First-principles data

Q: What does DFT-HSE06 give for Fe3CoSi4 (R3) (+2.4% biaxial strain in the (0001) plane)?
A: The calculated band gap is 0.00 eV.

Q: What does DFT-r2SCAN give for Au2 Sc1 Si2 Y1 (P3m1, trigonal) (pressure: 12 GPa)?
A: The calculated band gap is 0.00 eV.

Task: estimate the MN12-SX result for 6H-zinc(II) sulfide (P6$_{3}$mc, hexagonal) (under uniaxial strain of -1.5% in the [11$\bar{2}$0] direction) (remark: doubtful: the result may owe much to the strain of another method's geometry).
Answer: calculated band gap 3.10 eV
As measured, unstrained ZnS (6H, P63mc) has a band gap of 3.84 eV.

Q: What does DFT-PBEsol give for Al2 Cu1 Mo1 (P4/mmm, tetragonal)?
A: The calculated band gap is 0.00 eV.

Q: What does DFT-PBEsol give for molybdic oxide-II (under uniaxial strain of -1.5% in the [100] direction)?
A: The calculated band gap is 1.52 eV.
In the lab, unstrained MoO3 (orthorhombic alpha-MoO3, Pnma) shows a band gap of 3.2 eV.

Task: estimate the DFT-HSE06 result for Cr2 Mo1 Se4 Te2 (P3m1, trigonal) (pressure: 1.5 GPa) (remark: not the ground state; doubtful).
Answer: calculated band gap 0.00 eV

Q: What does HSEsol give for Al2 As7 Ga5 In1 Sb1 (Pm, monoclinic) (under uniaxial strain of +0.5% in the [001] direction) (remark: doubtful: the result may owe much to the strain of another method's geometry)?
A: The calculated band gap is 0.28 eV.

Task: estimate the HSE12 result for Al1 Ca1 N1 O1 (Pca2$_{1}$, orthorhombic).
Answer: calculated band gap 3.92 eV

Q: What does DD-RSH-CAM give for potassium hexabromotellurate(IV) (I4/m, tetragonal)?
A: The calculated band gap is 3.79 eV.
Experiment gives K2TeBr6 (P21/c) an optical gap of 2.17 eV (optical).

Task: estimate the DFT-HSE06 result for cubic Laves phase TiCr$_{2}$ (pressure: 16 GPa).
Answer: calculated band gap 0.00 eV

Q: What does DFT-r2SCAN give for scandium digermanide (Cmcm, orthorhombic) (-2.4% biaxial strain parallel to (001))?
A: The calculated band gap is 0.00 eV.
Experimentally, unstrained ScGe2 (Cmcm) has a band gap of 0 eV (a metal, no gap).

Q: What does r2SCANh give for Hg3 S2 Se2 Zn1 (Cmm2, orthorhombic) (under uniaxial strain of -2% in the [100] direction)?
A: The calculated band gap is 0.56 eV.

Task: estimate the DFT-r2SCAN result for SrHfSe3 (Cmcm).
Answer: calculated band gap 0.86 eV

Task: estimate the DFT-r2SCAN result for Cu4 Ge1 S8 Si1 Zn2 (C2, monoclinic) (under uniaxial strain of +2% in the [010] direction).
Answer: calculated band gap 1.25 eV

Q: What does SCAN+rVV10 give for monoclinic Cu$_{2}$SiS$_{3}$ (pressure: 5 GPa)?
A: The calculated band gap is 1.84 eV.
Experiment gives Cu2SiS3 (Cc) at ambient pressure a band gap of 2.56 eV (powder).

Task: estimate the HSE06+D3 result for helium (Fm$\bar{3}$m, cubic) (pressure: 4 GPa).
Answer: calculated band gap 20.87 eV